Task: estimate the HSE result for dicobalt boride in I4/mcm (uniaxially strained by -1% along [110]) (remark: doubtful: the cell isn't fully relaxed).
Answer: net magnetic moment 0.97 μB/atom
Measurements on unstrained Co2B (I4/mcm) find a saturation moment per atom of 0.5222 μB (single crystal, easy-axis spontaneous magnetization from Arrott-Belov plots).

Task: estimate the RS-DDH result for tellurite (tellurium dioxide) ((001)-plane biaxial strain: -1.5%).
Answer: computed band gap 3.82 eV
In experiments on unstrained TeO2 (Pbca), the optical gap is 3.7 eV (optical absorption).

Task: estimate the GGA-PBEsol result for As1 In4 N1 P2 in P3m1.
Answer: formation energy -0.02 eV/atom

Q: What does MACE-MPA-0 (machine-learned potential) give for chromium disilicide in P4/mmm (remark: not the ground state)?
A: The lowest optical phonon at the zone centre (negative if imaginary) is 175.0 cm⁻¹.